Calculated properties

Task: estimate the r2SCAN+rVV10 result for TaNb3Pt4In3Ga (I222).
Answer: modulus of rigidity (G) 72 GPa and elastic modulus 189 GPa

Task: estimate the r2SCANh result for PdAg₂₄S₇Br₈ (No. 2).
Answer: theoretical direct band gap 1.52 eV, theoretical band gap with SOC 1.45 eV, ρ_calc 6.52 g/cm3 and E_hull (compound itself excluded from the hull) 102 meV per atom

Task: estimate the DFT (r2SCAN) result for a (001)-oriented surface of dicalcium ruthenate (Ca₂RuO₄) (No. 61).
Answer: energy of adsorption Ead of H bound to an anion -0.22 eV

Q: What does r2SCAN+rVV10 give for Li₁₆V₃S₁₁ (lithium vanadium sulfide) (No. 166)?
A: The net magnetic moment μ is 0.00 Bohr magnetons per atom.

Task: estimate the DFT (r2SCAN) result for intermetallic Pt₃Ag₂ (No. 63).
Answer: ρ_calc 16.73 g/cm3, E_hull (compound itself excluded from the hull) 34 meV per atom, cohesive energy of the solid 4.59 eV atom⁻¹ and D(EF) 0.71 per eV per atom

Task: estimate the r2SCAN+rVV10 result for Rh₆RuTe₈ (rhodium ruthenium telluride) (No. 164).
Answer: enthalpy of formation -0.33 eV atom⁻¹

Task: estimate the DFT (r2SCAN) result for G-phase Ni₁₆Zr₆Si₇.
Answer: r.m.s. velocity on the Fermi surface 1.81 10⁵ m/s, a-axis plasma energy ħω_p 1.93 eV, plasma frequency for light polarized along b 1.93 eV and plasma energy along the c direction 1.93 eV

Q: What does DFT (r2SCAN) give for Ag6MgF12 (R-3)?
A: The average volume per atom is 14.1 Å^3/atom.

Task: estimate the DFT (r2SCAN) result for CoNi₂Ga₃Ge (cobalt nickel gallium germanide) (No. 166).
Answer: modulus of rigidity (G) 59.8 GPa and elastic modulus 157 GPa

Q: What does DFT (r2SCAN) give for La₂ScZrN₄ (lanthanum scandium zirconium nitride) (No. 51)?
A: The Wulff shape elongation is 1.19, the particle flatness (Wulff model) is 1.14, the area fraction of the dominant facet family in the Wulff shape is 38 %, the mean specific surface energy of the Wulff polyhedron is 1.28 J/m2, the formation energy E_f of 5 nm NPs is -1.592 eV atom⁻¹ and the ECS sphericity is 0.93.

Q: What does DFT (r2SCAN) give for intermetallic Nb₄Cu₃Hg₂ (No. 139)?
A: The ρ_calc is 10.41 g/cm3, the cohesive energy of the solid is 4.06 eV atom⁻¹ and the D(EF) is 0.951 per eV per atom.

Q: What does DFT (r2SCAN) give for the (001) intermetallic Cu₃Ag surface (No. 129)?
A: The ΔE_H₂O* (r2SCAN) is -0.24 eV, the ΔE_NH₃* (r2SCAN) is -0.34 eV and the H₂O adsorption energy minus NH₃ adsorption energy with the r2SCAN meta-GGA functional is 0.10 eV.

Task: estimate the DFT (r2SCAN) result for intermetallic Mg₂TiIr₂ (No. 139).
Answer: ρ_calc 10.03 g/cm3, E_hull (compound itself excluded from the hull) -16 meV per atom, cohesive energy of the solid 5.18 eV atom⁻¹ and D(EF) 0.07 per eV per atom

Q: What does DFT-PBEsol give for a (0001)-oriented surface of Au₄Ti₁₁N₈ (gold titanium nitride) (No. 166)?
A: The specific surface energy is 1.07 J/m2.

Task: estimate the hybrid DFT (HSE06) result for MgBeTe₂ (magnesium beryllium telluride) (No. 122).
Answer: Nv*K* for holes (HSE06) 1.1, smallest eigenvalue of the HSE06 hole effective mass tensor 0.56 mₑ, HSE06-calculated hole mass mh along the highest-mass direction 0.65 mₑ, minimum same-k energy spacing between the topmost valence band and the next near the valence band maximum in HSE06 0.02 eV, assured hole Fermi surface complexity factor (HSE06) 1.1 and assured valence-band density of states effective mass at the HSE06 level 0.65 mₑ

Q: What does a fit to the RPA's screening (on r2SCAN's bands) give for LuLaSi₂Se₆ (No. 146)?
A: The screening wave vector is 1.19 Å⁻¹.

Task: estimate the r2SCAN+rVV10 result for Ca₂SrGeI₂ (No. 5).
Answer: ρ_calc 3.98 g/cm3, E_hull (compound itself excluded from the hull) 27 meV per atom and cohesive energy of the solid 3.53 eV atom⁻¹

Q: What does r2SCAN+rVV10 give for the (0001) InSiSe₃ surface (No. 162)?
A: The ionization potential (IP) is 6.16 eV.

Q: What does DFT (r2SCAN) give for Ba2Zr3Ir7Pt2Al5 (Amm2)?
A: The E_hull (compound itself excluded from the hull) is 52 meV per atom and the D(EF) is 0.34 per eV per atom.

Q: What does DFT (r2SCAN) give for the (0001) surface of B2C3N6 (R-3c)?
A: The ionization potential (IP) is 6.73 eV.

Q: What does PBEsol ΔSCF, scaled to measurement give for vimsite (calcium metaborate dihydrate)?
A: The estimated lowest 4f→5d absorption energy of Ce³⁺ is 3.68 eV.

Q: What does DFT (r2SCAN) give for Mo4CdPbB4 (I-42m)?
A: The average volume per atom is 13.4 Å^3/atom.

Q: What does DFT (r2SCAN) give for Ca₂SnTe₃ (calcium tin telluride) (No. 139)?
A: The ρ_calc is 4.93 g/cm3, the E_hull (compound itself excluded from the hull) is 15 meV per atom and the cohesive energy of the solid is 3.73 eV atom⁻¹.

Q: What does r2SCAN+U give for Mn₂Co₄Cu₃CsO₁₂ (No. 2)?
A: The enthalpy of formation is -1.38 eV atom⁻¹.

Task: estimate the the study of doping limits (r2SCAN, against HSE06's band edges) result for CdCu₂SiTe₂S₂ (No. 5).
Answer: E_CBM − E_pin for n-type doping 1.00 eV and p-type doping limit relative to the valence band maximum -0.12 eV

Q: What does r2SCAN+rVV10 give for CsTi₉N₁₂ (cesium titanium nitride) (No. 12)?
A: The average volume per atom is 13.1 Å^3/atom.

Task: estimate the r2SCAN+rVV10 result for the (11-20) surface of Sn3Sb2SeI4 (R3m).
Answer: specific surface energy 0.32 J/m2

Q: What does revTPSS give for MgNi₈In₃N₂ (magnesium nickel indium nitride) (No. 10)?
A: The ρ_calc is 8.49 g/cm3 and the D(EF) is 0.38 per eV per atom.

Q: What does DFT (r2SCAN) give for the (0001) Sc₄RbAs₂Te₃ surface (No. 187)?
A: The specific surface energy is 0.46 J/m2.

Q: What does DFT-PBEsol give for TiSiAs (No. 129)?
A: The K0 is 139 GPa.

Task: estimate the DFT (r2SCAN) result for Ti₂TaC₃ (titanium tantalum carbide) (No. 164).
Answer: K0 285 GPa

Task: estimate the hybrid DFT (HSE06) result for Sr2ZnGaAsO3 (P4/nmm).
Answer: theoretical direct band gap 0.95 eV and theoretical band gap with SOC 0.84 eV